First-principles data

compound, space group, system, theory, result, experiment
orthorhombic WMoSiGe3, "Amm2, orthorhombic", "Zn-on-Ge substitution (Zn_Ge) (next to 2 Ge, 3 Mo, 3 Si and 2 W), substitution level 1/18", r²SCAN, "length of lattice vector a 4.643 Å; length of lattice vector b 4.649 Å; length of lattice vector c 8.130 Å; ⟨dNN⟩ (dopant site, 10-fold coordination) 2.692 Å; relative change in volume per atom -0.050 %", -
trigonal TaNb2N3, "P-3m1, trigonal", "P-on-N substitution (P_N) (site 4 of 4), substitution level 1/24", r²SCAN, "length of lattice vector a 2.983 Å; length of lattice vector c 16.90 Å; ⟨dNN⟩ (dopant site, 6-fold coordination) 2.332 Å; relative change in volume per atom 2.056 %", -
tetragonal MoRu2Ni, "P4/mmm, tetragonal", -, r²SCAN, length of lattice vector a 3.807 Å; length of lattice vector c 3.650 Å, -
orthorhombic In8PAs3Sb4, "Pmm2, orthorhombic", -, r²SCAN, length of lattice vector a 4.467 Å; length of lattice vector b 4.468 Å; length of lattice vector c 25.16 Å, -
monoclinic In3Ga2Al3P8, "Cm, monoclinic", "Cd-on-In substitution (Cd_In) (site 2 of 3), substitution level 1/6", r²SCAN, "length of lattice vector a 26.15 Å; length of lattice vector b 3.943 Å; length of lattice vector c 6.927 Å; ⟨dNN⟩ (dopant site, 4-fold coordination) 2.517 Å; relative change in volume per atom -0.260 %", -
tetragonal Pt4PdAu, "P4/mmm, tetragonal", -, r²SCAN, length of lattice vector a 2.800 Å; length of lattice vector c 11.94 Å, -
A15 Ta3Au, -, "Be-on-Au substitution (Be_Au), substitution level 1/8", r²SCAN, "length of lattice vector a 5.193 Å; ⟨dNN⟩ (dopant site, 12-fold coordination) 2.795 Å; relative change in volume per atom -0.996 %", -
orthorhombic CN, "Pnnm, orthorhombic", "Ni-on-N substitution (Ni_N), substitution level 1/24", HSE06, "length of lattice vector a 3.895 Å; length of lattice vector b 5.363 Å; length of lattice vector c 2.374 Å; ⟨dNN⟩ (dopant site, 3-fold coordination) 1.829 Å; relative change in volume per atom 2.227 %", -
monoclinic LiCaMgSiN3, "C2/m, monoclinic", -, PBEsol, length of lattice vector a 5.543 Å; length of lattice vector b 9.803 Å; length of lattice vector c 5.986 Å; D_calc 2.910 g/cm³; avg. NN distance rNN 1.927 Å; cell angle beta (conventional cell) 97.06 °, "a = 5.547, b = 9.844, c = 5.998 Å (single crystal, 293 K, single-crystal X-ray diffraction, on the paper's own axes)"
rhombohedral Sc2ZnO4, "R3m, rhombohedral", "Ti-on-Sc substitution (Ti_Sc) (4-fold site), substitution level 1/8", r²SCAN, "length of lattice vector a 6.219 Å; length of lattice vector c 14.74 Å; ⟨dNN⟩ (dopant site, 4-fold coordination) 1.951 Å; relative change in volume per atom -0.800 %", -
As5Te7I, P1, "Se substituting for As (site 1 of 5), 1 in 10", rev-vdW-DF2, "length of lattice vector a 4.107 Å; length of lattice vector b 7.370 Å; length of lattice vector c 13.72 Å; ⟨dNN⟩ (dopant site, 3-fold coordination) 2.763 Å; relative change in volume per atom 0.473 %", -
rhombohedral CdZn3Te4, "R3m, rhombohedral", -, r²SCAN, length of lattice vector a 4.392 Å; length of lattice vector c 43.34 Å, -